Simulation summary

(130) orthorhombic Ba$_3$Al$_3$Si$_2$ surface (Cmcm, #63) by r2SCAN -> surface formation energy 0.64 J m-2
trigonal TiPt (P-3m1, #164) by r2SCAN -> largest local moment 0.87 μ_B, saturation magnetization 0.00 T, unsigned degree of spin polarisation at E$_F$ 0.00 %, energy change from FM to the most stable non-FM ordering -28.9 meV per magnetic atom
(10-11) rhombohedral Y$_2$Ti$_2$Co$_{15}$ surface (R-3m, #166) by r2SCAN -> surface formation energy 2.05 J m-2
monoclinic Ti$_{11}$O$_{14}$ (C2/m, #12) by r2SCAN -> mean atomic volume 10.0 Å3/atom
Sc3Sb2S (P-3m1) by r2SCAN -> E$_{form}$ -1.40 eV atom⁻¹
monoclinic CuMnGaSe$_3$ (Cc, #9) by r2SCAN -> theoretical density 5.15 g/cm³, formation energy with respect to competing phases 21 meV/atom, E$_{coh}$ 3.60 eV atom⁻¹
orthorhombic Ba$_2$SmInSe$_5$ (Cmc2$_1$, #36) by r2SCAN+rVV10 -> static k value 13.4
Si2BP (P-4m2), (101) surface by r2SCAN -> surface formation energy 1.61 J m-2
Al2SiO5 (Pnnm) by HSE06 -> mean atomic volume 10.7 Å3/atom [experimental value: volume = 10.69 Å³/atom (diffraction)]
Ca3AlAs3 (Pnma), temperature: 300 by HSE06 -> phonon thermal conductivity in the direction of highest conductivity at 300 K from HSE06 Boltzmann transport calculations 3.48 W/m-K, mean phonon thermal conductivity κ$_{ph}$ at 300 K for isotopically pure material (Boltzmann transport, HSE06) 2.23 W/m-K, relative weight of the four-phonon channel in the scattering of phonons that carry heat, from HSE06-based Boltzmann transport at 300 K 6.4 %, HSE06 BTE mean free path Λ$_{50}$ at 50% thermal conductivity accumulation at 300 K 14.9 nm, κ$_{ph}$(300 K) along a from HSE06 Boltzmann transport calculations 1.70 W/m-K, lattice thermal conductivity along the b axis at 300 K from the Boltzmann transport equation with HSE06 3.48 W/m-K
AgBiS (Pnma) by r2SCAN -> r2SCAN electron-phonon coupling constant λ at a doping of 0.1 holes per atom 0.43, Allen–Dynes log-average phonon frequency (0.1 holes/atom, r2SCAN) 4.4 meV, r2SCAN superconducting transition temperature from anisotropic theory with 0.1 holes per atom 0.3 K, SC transition temperature (r2SCAN, hole-doped, 0.1 h⁺/atom) 0.3 K
tetragonal Pt$_2$AuZn (P4/mmm, #123) by r2SCAN -> computed band gap 0.00 eV
rhombohedral NaCa$_3$IrO$_6$ (R-3c, #167) by r2SCAN -> largest local moment 0.80 μ_B, saturation magnetization 0.00 T
trigonal SrSnTeO$_6$ (P312, #149) by r2SCAN -> electronic part of the relative permittivity (ε$_{el}$) 3.23, wavenumber of the lowest optical phonon at the Γ point 127 1/cm, highest zone-centre vibrational frequency including the LO shift 708 1/cm
purple plague (AuAl$_2$) (Fm-3m, #225) by the Boltzmann equation for a metal (on r2SCAN's electron-phonon coupling, with PBEsol's spin-orbit correction) -> electronic mean free path ℓ at T = 300 K 16.8 nm, phonon-limited electrical resistivity at 300 K 7.16 uOhm cm, ρ(300 K) for 8 nm × 8 nm wire (r2SCAN, SOC-corrected where applicable) 17.5 uOhm cm, Drude momentum relaxation time of electrons at 300 K in r2SCAN, with any spin-orbit coupling correction included 13.8 fs, resistivity anisotropy ρ$_{max}$/ρ$_{min}$ (r2SCAN, with any spin-orbit correction) 1.00, phonon-limited resistivity at 300 K along the most conductive direction (r2SCAN, with any spin-orbit correction) 7.16 uOhm cm [experimental value: resistivity = 7.9 μΩ cm (face-centred cubic)]
LT-TiPtGe by an optimally tuned hybrid (PBE-based) -> tuned short-range Hartree–Fock exchange fraction 14.3 %, Wannier spread Ω of the orbital used for tuning 4.86 Å²